1. ordered Ga0.25Al0.75As in P-43m, (001) plane strained biaxially by -3%: HSE06 calculated direct band gap 1.866 eV [expt.: unstrained Ga0.25Al0.75As (alloy, F-43m): smallest direct gap 2.42 eV (300 K, Schottky barrier photoresponse)]
2. Li4HfS4 in I-42m: PBEsol calculated direct band gap 3.444 eV
3. ordered GeS0.8Se0.2 in I4/mmm: HSE06 calculated direct band gap 0.229 eV
4. MgCd3O4 in P-43m: HSE12 calculated direct band gap 2.265 eV
5. indium gallium aluminum phosphide (InGa4Al2P7) in R3m: LDA calculated direct band gap 1.119 eV
6. Ga3PSb2 in I-4m2: HSE06 calculated direct band gap 0.865 eV
7. Zn3Be2S4Te in R3m: r²SCAN calculated direct band gap 1.902 eV
8. cadmium hafnium nitride (CdHfN2) in R-3m, (0001) plane strained biaxially by +1.6%: r²SCAN+SOC calculated direct band gap 2.518 eV
9. trigonal Se in P3121, under 6 GPa pressure: HSE06+D3(BJ) calculated direct band gap 0.836 eV [expt.: Se (P3221) at ambient pressure: smallest direct gap 1.95 eV (at an unstated temperature)]
10. YSH in P63/mmc, +2% biaxial strain in the (11-20) plane: vdW-DF-cx calculated direct band gap 1.899 eV
11. potassium lanthanum tin oxide (KLaSn2O6) in Imm2: LC-ωPBE calculated direct band gap 9.294 eV
12. AlGa2InP2As2 in Cm: DD-PBE0 calculated direct band gap 1.452 eV